## LaP3O9·3H2O in P-6
DFT (r2SCAN) results
r2SCAN gap without the coupling: 5.84 eV

## Cd₃Te₂O₆Cl₂ in C2/m
DFT (r2SCAN) results
r2SCAN gap without the coupling: 3.14 eV

## Bi₄O₄Se₃ in Amm2
DFT (r2SCAN) results
r2SCAN gap without the coupling: 0.91 eV

## Ga₂Cd₃Cl₈ in C2/m
DFT (r2SCAN) results
r2SCAN gap without the coupling: 3.00 eV

## Sn₂O₄C in P2₁2₁2₁
DFT (r2SCAN) results
r2SCAN gap without the coupling: 3.54 eV

## cotunnite-type SrH₂ in Pnma
DFT (r2SCAN) results
r2SCAN gap without the coupling: 3.65 eV

## C13H11Cl2NO4 in P-1
DFT (r2SCAN) results
r2SCAN gap without the coupling: 1.52 eV

## TlSeO₄ in R3̄
DFT (r2SCAN) results
r2SCAN gap without the coupling: 2.35 eV

## Ag₁₀Si₄O₁₃ in P1̄
DFT (r2SCAN) results
r2SCAN gap without the coupling: 0.67 eV

## Pb₃Li₁₄Cs₂O₁₄ in Immm
DFT (r2SCAN) results
r2SCAN gap without the coupling: 2.51 eV

## NbCs₂SCl₅ in I4mm
DFT (r2SCAN) results
r2SCAN gap without the coupling: 2.18 eV

## CaSbO₂I in P2₁/m
DFT (r2SCAN) results
r2SCAN gap without the coupling: 3.01 eV

## RbSbH₂Br₈ in P1̄
DFT (r2SCAN) results
r2SCAN gap without the coupling: 1.32 eV

## CeLiKO₃ in P2₁/m
DFT (r2SCAN) results
r2SCAN gap without the coupling: 2.58 eV

## ordered Hg₀.₂₅Cd₀.₇₅Se in Pmn2₁
DFT (r2SCAN) results
r2SCAN gap without the coupling: 0.69 eV

## β-Sb₂O₃
DFT (r2SCAN) results
r2SCAN gap without the coupling: 2.66 eV
experiment: band gap 3.32 eV (powder, UV-Vis diffuse reflectance)

## AuRbPo in Pmma
DFT (r2SCAN) results
r2SCAN gap without the coupling: 1.02 eV

## LaAgRbCl₅ in C2/c
DFT (r2SCAN) results
r2SCAN gap without the coupling: 3.99 eV

## HfP₂O₆F₂ in P3̄m1
DFT (r2SCAN) results
r2SCAN gap without the coupling: 5.49 eV

## RbHBrCl in Cm
DFT (r2SCAN) results
r2SCAN gap without the coupling: 5.35 eV

## KSr(NH2)3 in P21/c
DFT (r2SCAN) results
r2SCAN gap without the coupling: 2.68 eV

## C₁₂H₁₁CdCl₂N₅O₃ in P1̄
DFT (r2SCAN) results
r2SCAN gap without the coupling: 2.44 eV

## SrNb2V2O11 in R-3m
DFT (r2SCAN) results
r2SCAN gap without the coupling: 2.62 eV
experiment: SrNb2V2O11 (Cm): band gap 2.01 eV (powder, UV-vis diffuse reflectance)

## YSeO₃F in P2₁/m
DFT (r2SCAN) results
r2SCAN gap without the coupling: 4.45 eV